Simulation summary

FeSi-type CrSi by MS2 => calculated band gap 0.00 eV [observed: band gap = 0 eV (metallic, no gap)]
PtCo$_{7}$Fe$_{2}$ in P3m1, trigonal by PET-OMat-S (machine-learned potential) => frequency of the lowest Γ-point optical mode (negative values denote imaginary frequencies) 26.83 cm⁻¹
Mg$_{2}$SSe in Pmn2$_{1}$, orthorhombic by DFT-PBE => volumetric mass density 2.663 g/cm3, mean nearest-neighbor separation 2.496 angstrom, a 4.129 angstrom, b 8.278 angstrom, c-axis length 5.826 angstrom, average distance from the Mg site to its 4 nearest neighbors 2.530 angstrom
MgTe in F-43m by DFT-PBEsol => ΔE relative to the WZ phase 1.57 meV/atom
AlGaTe$_{3}$ in Imma, orthorhombic by optB88-vdW => calculated band gap 0.00 eV
GeSb2Se4, sheet by DFT (LDA) (remark: doubtful) => CBM depth below vacuum 5.09 eV
Lu$_{2}$Si$_{2}$O$_{7}$ in Fd$\bar{3}$m, cubic, uniaxial [110] strain of -0.5% by DFT-PBEsol (remark: doubtful) => hole effective mass (harmonic mean over directions) 1.318 m0
ideal beta-cristobalite GeO$_{2}$ by HSEsol => calculated band gap 4.89 eV [observed: GeO2 (rutile, P42/mnm): band gap = 4.68 eV]
BaCO$_{3}$ in C2/m, monoclinic by MACE-MPA-0 (machine-learned potential) => energy per atom referenced to the P63/mmc structure -78.12 meV/atom
Hg$_{3}$S$_{2}$Se in P3m1, trigonal by Stillinger-Weber (force field) => second-order elastic constant C$_{44}$ 20.00 GPa, ν$_{VRH}$ 0.341, polycrystalline P-wave velocity 3.410 km/s, transverse sound velocity v$_{t}$ of the polycrystalline aggregate 1.675 km/s, Debye temperature Θ$_{D}$ from the average sound velocity 188.9 K
Ni$_{6}$Co$_{3}$FeMn$_{2}$ in Pmm2, orthorhombic by MACE-MPA-0 (machine-learned potential) (remark: without LO-TO splitting) => highest optical phonon frequency at Γ 259 cm⁻¹
Ga$_{4}$TeSe$_{3}$ in P3m1, trigonal by PET-OMat-S+D3(BJ) (machine-learned potential) => K$_{0}$ 30 GPa
Ce$_{2}$BiO$_{2}$ in I4/mmm, +3% biaxial strain in the (100) plane by PET-OMat-S (machine-learned potential) => volume per atom 22.2 A^3/atom [observed: unstrained Ce2BiO2 (I4/mmm): volume = 22.35 Å³/atom (diffraction)]
BiI$_{3}$ in P$\bar{3}$1m, trigonal by DFT (LDA) => K$_{0}$ 12 GPa [observed: BiI3 (trigonal BiI3-type (hR24), R-3): bulk modulus = 11.7 GPa (high-pressure powder XRD)]
VPtGeSi in Pm, monoclinic, +1.5% (001) biaxial strain by DFT-PBEsol => volume per atom 15.1 A^3/atom
AlGaAsSb in P3m1, trigonal, uniaxial [1$\bar{1}$00] strain of +3.6% by PBE+D3 => volume per atom 27.2 A^3/atom
NiClI, freestanding sheet by LDA+U (remark: doubtful) => CBM depth below vacuum 5.51 eV
tetragonal SrZrO3 in I4/mcm, +1.6% uniaxial strain along [001] by MACE-MPA-0 (machine-learned potential) => volume per atom 14.5 A^3/atom [observed: unstrained SrZrO3 (Pnma): volume = 13.79 Å³/atom (diffraction)]
Bi$_{2}$S$_{3}$, freestanding sheet by DFT (LDA) => mean nearest-neighbor separation 2.744 angstrom, thickness d from the bottommost to the topmost atom 6.562 angstrom, a 3.951 angstrom, average distance from the S site to the atoms in its nearest-neighbour shell 2.814 angstrom
Fe$_{2}$TmCs$_{3}$O$_{6}$ in Pnnm, orthorhombic by PBE+U => a 7.599 angstrom, b 10.64 angstrom, c-axis length 6.310 angstrom
beta-Ta in P42/mnm, -2% uniaxial strain along [001] by spline MEAM (force field) => volume per atom 18.4 A^3/atom [observed: unstrained Ta (P-421m): volume = 18.34 Å³/atom (diffraction)]
GeSi$_{2}$ in C2/m, monoclinic, uniaxial [100] strain of +2.4% by MACE-MPA-0 (machine-learned potential) (remark: without LO-TO splitting) => highest optical phonon frequency at Γ 402 cm⁻¹
TiW$_{2}$HfO$_{8}$ in Cmm2, orthorhombic, -0.75% (001) biaxial strain by DFT (LDA) => mean density of states in a window of roughly ±0.4 eV centred on E$_{F}$ 0.473 states/eV per atom
TiSiO$_{4}$ in P2$_{1}$, monoclinic by B3LYP => calculated lowest direct bandgap 6.050 eV
AsTaO$_{2}$Se$_{2}$ in Cmmm, orthorhombic by DFT-PBEsol => volumetric mass density 7.192 g/cm3, mean nearest-neighbor separation 2.247 angstrom, a 6.989 angstrom, b 9.071 angstrom, c-axis length 3.247 angstrom, average distance from the As site to its 2 nearest neighbors 2.259 angstrom
Pb3ZrTi2O9 in Pm, -0.8% biaxial strain in the (010) plane by SevenNet-l3i5+D3(BJ) (machine-learned potential) => E$_{strain}$ 0.949 meV/atom, direction-averaged in-plane stress σ$_{ip}$ (positive for tension) -1.432 GPa
FeNi$_{3}$ in I4/mmm, tetragonal by MACE-MPA-0 (machine-learned potential) => volume per atom 11.2 A^3/atom [observed: FeNi3 (Pm-3m): volume = 11.14 Å³/atom (diffraction)]
NbRuO$_{4}$ in I$\bar{4}$m2, tetragonal by DFT-PBE => formation energy from the elements -1.73 eV atom⁻¹
CdS in P6$_{3}$/mmc, hexagonal, +3% (11$\bar{2}$0) biaxial strain by HSE06@PBE => calculated lowest direct bandgap 1.053 eV [observed: unstrained CdS (hexagonal, P63mc): band gap = 2.42 eV]
MoTi in Cmmm, orthorhombic, shear strain of +2.25% between the [100] and [010] directions by PET-OMAD-S (machine-learned potential) => E$_{strain}$ 0.768 meV/atom, shear stress σ$_{s}$ 0.737 GPa
PbS in Cmcm, orthorhombic by rev-vdW-DF2 => volume per atom 26.0 A^3/atom [observed: PbS (Fm-3m): volume = 25.91 Å³/atom (150 K, diffraction)]
RuTiCa$_{2}$O$_{6}$ in P4/mmm, tetragonal by DFT-r2SCAN (remark: doubtful) => formation energy from the elements -2.67 eV atom⁻¹